Simulation summary

Q: What does PET-MAD-S 1.6 (machine-learned potential) give for tetragonal KRb3Bi8 in No. 115?
A: The Debye characteristic temperature from elastic data is 120.8 K.

Q: What does DFT (PBEsol) give for trigonal Mg3CdO4 in No. 156?
A: The transverse wave speed c_T in a polycrystalline solid is 2.992 km s⁻¹ and the Debye characteristic temperature from elastic data is 427.2 K.

Q: What does PW91 give for PbBi in P4/mmm?
A: The theoretical band gap is 0.0 eV.

Q: What does DFT (PBEsol) give for the (010) monoclinic GaAlS3 surface in No. 12 (3.6 Å film)?
A: The theoretical lowest direct bandgap is 1.473 eV.

Task: estimate the PET-MAD-S 1.6 (machine-learned potential) result for the (110) monoclinic WAs2 surface in No. 12 (6.2 Å film).
Answer: surface energy γ 1.2 J m-2

Q: What does HSE06+D3(BJ) give for a sheet of Bi2Se3?
A: The theoretical band gap is 1.5 eV.

Q: What does SevenNet-0+D3(BJ) (machine-learned potential) give for a sheet of monoclinic InGa3Se2S2 in No. 6 (1 layer)?
A: The cleavage energy is 0.3 J m-2.

Task: estimate the BLYP result for rhombohedral CdInAlO4 in No. 160.
Answer: directionally averaged hole effective mass (harmonic mean) 2.682 m_e

Measurements on Yb (Fm-3m) find a = 5.49 Å (293 K) and a density of 7.01 g/cm³ (fcc).
Task: estimate the DFT (r2SCAN) result for fcc Yb in Fm-3m.
Answer: unit-cell parameter a 5.373 angstrom, ρ 7.410 g/cm^3, average nearest-neighbor distance ⟨d_NN⟩ 3.799 angstrom and shortest interatomic distance 3.799 angstrom

When bulk RuSb2 (orthorhombic marcasite-type, Pnnm) is measured, the band gap is 0.29 eV (single crystal, electrical resistivity).
Q: What does HSEsol give for the (100) marcasite-type RuSb2 surface (6.0 Å film) (remark: doubtful: the step to a band edge, which was taken from another method's bands, may not hold here)?
A: The theoretical band gap is 0.0 eV.

Task: estimate the PBE+D3(BJ) result for ScSbSeTe2 in R3m.
Answer: theoretical maximum bandgap in the neighbourhood of the Fermi energy 0.466 eV and theoretical energy gap between occupied and unoccupied states 0.466 eV

Q: What does vdW-DF-cx give for the (11-20) rhombohedral LiCrSSe surface in No. 160 (5.4 Å film)?
A: The net spin moment is 0.8 Bohr magnetons per atom.

Q: What does DFT (PBE) give for a neutral Ge vacancy (V_{Ge}) in orthorhombic SiGe in No. 44 (under -1.2% of biaxial strain in the (110) plane, 32-atom cell)?
A: The mean outward displacement of first-shell atoms from the defect site is -0.285 angstrom and the maximum host-atom displacement is 0.309 angstrom.

Q: What does DFT (PBEsol) give for the (110) B2 CoFe surface (9.9 Å film)?
A: The surface energy γ is 2.6 J m-2.

Task: estimate the DFT (PBEsol) result for tetragonal MgZnO2 in No. 141.
Answer: V/N 10 Å³/atom

Task: estimate the DFT (PBEsol) result for a neutral Zr vacancy (V_{Zr}) in tetragonal ZrSiTe in No. 129 (24-atom cell).
Answer: mean outward displacement of first-shell atoms from the defect site -0.071 angstrom and maximum host-atom displacement 0.133 angstrom

Task: estimate the optB86b-vdW result for the (11-20) face of millerite (NiS) (18.8 Å film) (remark: doubtful: it includes the strain energy of another functional's geometry).
Answer: surface energy γ 0.9 J m-2

When CaF2 (Fm-3m) is measured, the band gap is 12.0 eV (fluorite).
Q: What does HSE06@PBE give for CaF2 in Fm-3m?
A: The theoretical band gap is 9.2 eV.

Task: estimate the DFT (PBE) result for the (010) orthorhombic Pb5S3Se2 surface in No. 71 (9.2 Å film).
Answer: conduction band minimum below the vacuum level 3.6 eV

Task: estimate the DFT (PBE) result for a sheet of NiPS3 (remark: not the ground state).
Answer: largest atomic spin magnetic moment 1.263 Bohr magnetons, near-Fermi-level density of states (DOS, window half-width ≈ 0.4 eV) 0.296 states/eV per atom and spin polarisation in the vicinity of the Fermi level -0.28 %

Q: What does DFT (PBEsol) give for Te substituting for Cl in MgCl2 in P42/mnm (under -1% of biaxial strain in the (001) plane, 1 in 16)?
A: The total spin magnetic moment of the cell is 1 Bohr magnetons and the largest atomic spin magnetic moment is 0.371 Bohr magnetons.

When bulk KO3Cl (P21/m) is measured, the band gap is 8.0 eV (reflection and photoemission yield spectra).
Q: What does r2SCAN+D3(BJ) give for the (11-20) surface of KO3Cl phase II in R3m (17.1 Å film)?
A: The theoretical band gap is 5.6 eV.

Q: What does DFT (PBE) give for the (110) orthorhombic TiWSi4 surface in No. 22 (4.0 Å film)?
A: The work function Φ is 4.2 eV.

Q: What does PET-MAD-S 1.6 (machine-learned potential) give for Al substituting for Si in FeB-type LaSi in Pnma (1 in 16)?
A: The substitution energy is 0.7 eV.